First-principles data

We ran DFT (LDA) on Hg incorporated on the Mg sublattice (Hg<sub>Mg</sub>) (site 3 of 3) in Mg5 Se2 Te3 (C2/m, No. 12) (substituted fraction x = 1/15) and found that its substitution energy is 2.32 eV. When ZrSSe (P-3m1) is calculated with rev-vdW-DF2, the volume is 23.8 Å³ per atom. When a neutral Hf-on-Nb antisite in NbHfTe4 (P-6m2) (24-atom cell, from the pure elements) is calculated with MACE-MPA-0 (machine-learned potential) (remark: doubtful: it includes the strain energy of another functional's geometry), the formation energy is -0.80 eV. When the (10-10) facet of Al2 Ga1 Li3 O6 (P31m, No. 157) (4.6 Å thin film) is calculated with DFT-r2SCAN (remark: doubtful: it includes the strain energy of another functional's geometry), the surface energy is 1.32 J/m². When As1 Ba1 Mo1 O8 P1 (Cm, No. 8) is calculated with DFT-PBEsol, the magnetic moment is 0.17 μB per atom. When a 2D form of tetradymite-type Sb<sub>2</sub>SeTe<sub>2</sub> (R-3m, No. 166) (number of layers: 2) is calculated with HSEsol, the ionization energy is 5.03 eV. When the (100) surface of D022 TaPd3 (I4/mmm) (7.9 Å film) is calculated with SevenNet-0 (machine-learned potential), the surface energy is 1.52 J/m². When a neutral Li interstitial (Li<sub>i</sub>) in Al1 Ga1 S3 (P-1, No. 2) (pure-element reservoirs, 30-atom supercell) is calculated with DFT-PBE (remark: doubtful: it includes the strain energy of another functional's geometry), the formation energy is -0.78 eV. When Ga2 In2 P3 Sb1 (Cmm2, No. 35) is calculated with PBE+D3, the volume is 25.6 Å³ per atom. We ran DFT-PBE on the (010) surface of CsInTe3 (P21/c) (6.6 Å film) and found that its ionization energy is 4.49 eV. When As4 Ga5 P1 (R3m, No. 160) is calculated with DFT-PBEsol, the electron effective mass is 0.04 electron masses. We ran WC on the (110) surface of VMn (Pm-3m) (4.1 Å film) (remark: doubtful) and found that its density of states within about 0.2 eV of the Fermi level is 1.393 states/eV per atom. We ran PET-OMAD-S (machine-learned potential) on Al2 As1 Ga3 Sb4 (Imm2, No. 44) and found that its bulk modulus is 52 GPa. When the (010) facet of Ge1 Pt3 (C2/m, No. 12) (7.8 Å thin film) is calculated with MACE-MPA-0 (machine-learned potential), the surface energy is 1.60 J/m². We ran SCAN on the (0001) facet of β-silicon nitride (7.3 Å thin film) and found that its ionization energy is 6.04 eV. We ran DFT-PBE on a neutral vacancy (V<sub>W</sub>) in W (tungsten) (pure-element reservoirs, 32-atom supercell) and found that its formation energy is 3.34 eV. In the lab, W (Im-3m) shows a vacancy formation energy of 4 eV (positron annihilation). When the (010) facet of Mo1 Ta1 Zr1 (Cmmm, No. 65) (13.9 Å thin film) is calculated with DFT-PBE, the density of states within about 0.2 eV of the Fermi level is 1.298 states/eV per atom. When Co2 Ni1 O4 Pt1 (P2/m, No. 10) is calculated with MACE-MPA-0 (machine-learned potential), the volume is 10.6 Å³ per atom. We ran DFT-r2SCAN on Pb substituting for In (site 4 of 4) in In4Se3S (P3m1) (under +1% of biaxial strain in the (0001) plane, 25% Pb) (remark: doubtful) and found that its net spin moment of the cell is 0.192 μB and its largest spin moment on one atom is 0.028 μB. When Cl incorporated on the I sublattice (Cl<sub>I</sub>) in demicheleite-(I) (bismuth sulfoiodide) (substituted fraction x = 1/8) is calculated with DFT (LDA), the computed widest gap near the Fermi level is 1.538 eV and the computed gap between filled and empty levels is 1.538 eV. When undoped BiSI (Pnma) is measured, the band gap is 1.5 eV (powder, room-temperature diffuse reflectance). When La1 N4 Y3 (Pm-3m, No. 221) is calculated with DFT-PBEsol, the energy of mixing from LaN and YN in the Fm-3m structure is 72.47 meV/atom. We ran DFT-PBE on the (110) facet of Co1 Fe1 Ni2 (Pmmm, No. 47) (8.0 Å thin film) and found that its density of states within about 0.2 eV of the Fermi level is 0.886 states/eV per atom, its spin polarisation near the Fermi level is -64.95 % and its largest spin moment on one atom is 2.785 μB. When As2 In5 P3 (Imm2, No. 44) is calculated with DFT-PBE, the formation energy is -0.25 eV per atom. When the (100) facet of Hf1 N2 Ti1 (P4/nmm, No. 129) (6.3 Å thin film) is calculated with PET-OMAD-S (machine-learned potential), the surface energy is 2.85 J/m².